Calculated properties

When orthorhombic FeVO<sub>4</sub> (F222) is calculated with PBE, the density ρ is 4.260 g/cm³, the mean nearest-neighbour distance is 1.890 Å, the lattice parameter a is 5.218 Å, the unit-cell parameter b is 5.219 Å, the lattice parameter c is 9.778 Å and the average of the 6 shortest interatomic distances from the V site is 1.882 Å. In the lab, FeVO4 (P-1) shows a density of 3.6 g/cm³.

When hexagonal TaRuC<sub>2</sub> (P-6) is calculated with MACE-MPA-0 (machine-learned potential) (remark: without LO-TO splitting), the highest-frequency Γ mode without LO–TO splitting is 518 cm⁻¹.

We ran GW (G₀W₀@PBE) on rock salt PbTe (Fm-3m) ([111] axis strained uniaxially by +1.5%) and found that its calculated band gap is 1.05 eV. In experiments on unstrained PbTe (Fm-3m), the band gap is 0.32 eV (direct).

We ran PBEsol on B1 AlN (external pressure of 6 GPa) and found that its cell volume per atom is 8.1 A^3/atom. As measured, AlN (P63mc) at ambient pressure has a volume of 10.43 Å³/atom (diffraction).

When orthorhombic NiAuSn<sub>8</sub> (C222) ([010] axis strained uniaxially by -0.75%) is calculated with PBEsol, the density of states within about 0.2 eV of the Fermi energy is 0.384 states/eV per atom and the uniaxial stress (tension positive) is -0.672 GPa.

When VO2 (Pnma) is calculated with PW91 (remark: doubtful: it includes the strain energy of another functional's geometry), the formation energy from the elements is -2.38 eV atom⁻¹. Measurements on V2O4 (alpha, P21/c) find a formation enthalpy of -1427.2 kJ/mol (298 K).

We ran PBE on tetragonal Sr<sub>2</sub>MnReSb<sub>4</sub> (I-4m2) and found that its net spin moment is 0.34 μB per atom.

We ran Tersoff (force field) on open-framework Si (Si24) and found that its cell volume per atom is 22.0 A^3/atom. Experimentally, Si (Fd-3m) has a volume of 20.02 Å³/atom (diffraction).

When Cd3HgS4 (P-43m) (on the lattice of Cd3HgSe4) is calculated with Stillinger-Weber (force field), the B<sub>0</sub> is 45 GPa.

When cubic ordered Sn<sub>0.625</sub>Si<sub>0.375</sub> (P-43m) is calculated with PBEsol, the H<sub>V</sub> (empirical estimate) is 4.754 GPa, the longitudinal sound velocity v<sub>l</sub> (polycrystalline) is 4.450 km/s, the S-wave velocity of the polycrystalline material is 2.538 km/s and the elastic Debye temperature θ<sub>D</sub> is 274.0 K.

When B2 ScAl (Pm-3m) (ε<sub>biax</sub> = +3% in the (111) plane) is calculated with PBEsol, the lattice parameter a is 3.408 Å, the density ρ is 3.021 g/cm³, the mean nearest-neighbour distance is 2.886 Å, the shortest Sc nearest-neighbour distance is 2.886 Å, the maximum distance from Sc to its first-shell neighbors is 2.973 Å and the out-of-plane strain ε<sub>⊥</sub> for the (111) orientation is -0.377 %. Experimentally, unstrained ScAl (Pm-3m) has a = 3.388 Å.

When trigonal Cu<sub>2</sub>PbSnS<sub>5</sub> (P3m1) (external pressure of 2 GPa) is calculated with rev-vdW-DF2, the density of states within about 0.2 eV of the Fermi energy is 0.660 states/eV per atom.